First-principles data

ZnSiP2 [Pna21] by r2SCAN meta-GGA => formation energy per atom -0.40 eV per atom [experiment: ZnSiP2 (I-42d): formation enthalpy -123.9 kJ/mol]
hexagonal Zr3Cu4Ge2 [P-62m] by PBEsol, quasi-harmonic to first order => mean linear CTE (300–1000 K, PBEsol) 10.9 ×10⁻⁶ K⁻¹, mean linear thermal expansivity at room temperature calculated with the PBEsol functional 10.4 ×10⁻⁶ K⁻¹, thermodynamic Gruneisen parameter γth from PBEsol at room temperature 1.81
rhombohedral As2Te2Se [R-3m] by rev-vdW-DF2 => formation energy per atom -0.06 eV per atom
cubic Cs2NaIrF6 [Fm-3m] by r²SCAN+rVV10 => crystal density 6.06 g/cc, E_hull (compound itself excluded from the hull) -21 meV/atom, E_coh per atom 4.15 eV per atom
hexagonal CaGaAl [P-6m2] by r2SCAN meta-GGA => spectral width of the hyperbolic region 0.62 eV, C*ab 20, L* colour parameter 83, a* -2, b* (yellowness/blueness) 20, minimum plasma energy over polarizations 4.04 eV
tetragonal Zn2Si2O3(BO3)2 [P-4] by r²SCAN+rVV10 => crystal density 2.89 g/cc, E_hull (compound itself excluded from the hull) 118 meV/atom, E_coh per atom 5.87 eV per atom
monoclinic BaCO3 [P21/m] by PBE0 => DFT-PBE0 energy gap Eg 7.04 eV
TlHgTaF6 [F-43m] by r2SCAN meta-GGA => formation energy per atom -2.80 eV per atom
tetragonal Th3V2N6 [I4/mmm] by r2SCAN meta-GGA => crystal density 10.00 g/cc, E_coh per atom 6.73 eV per atom, Fermi-level density of states 0.313 per eV per atom
orthorhombic Na2MgF4 [Pbam] by r²SCAN, of the electrons alone, at long wavelengths => index of refraction 1.361, birefringence 0.009
monoclinic K3CuMo2O8 [C2] by r2SCAN meta-GGA => net magnetic moment μ 0.00 Bohr magnetons per atom
tetragonal Zr4RhCu [I422] by DFT (PBEsol) => ρph(300 K) along the most conductive axis 86.71 micro-ohm cm, electrical resistivity anisotropy ratio (max/min) 1.29, phonon contribution to the electrical resistivity at 77 K (Ziman formula) 18.71 micro-ohm cm, temperature coefficient of the phonon-limited resistivity at room temperature 0.351 % per K, τ_Drude(300 K) 5.0 fs, unscreened plasma energy ħω_p calculated with the PBEsol functional 3.11 eV
orthorhombic ThPI [Pmmn] by HSE06 hybrid DFT => calculated Eg 1.59 eV
Li3NbO4 [P21/m] by r²SCAN+rVV10 => net magnetic moment μ 0.00 Bohr magnetons per atom
SrGa2Al2 [I4/mmm], wavelength: 633, thickness: 10 by r²SCAN+rVV10 => minimum plasma energy over polarizations 2.87 eV, R at 633 nm 52 %, plasmonic quality factor −ε1/ε2 at 633 nm 0.00, L* colour parameter 81, a* -5, b* (yellowness/blueness) -1
antiperovskite Sc3InB [Pm-3m] by r2SCAN meta-GGA => mean atomic volume 20.5 Å³/atom [experiment: volume 18.96 Å³/atom (diffraction)]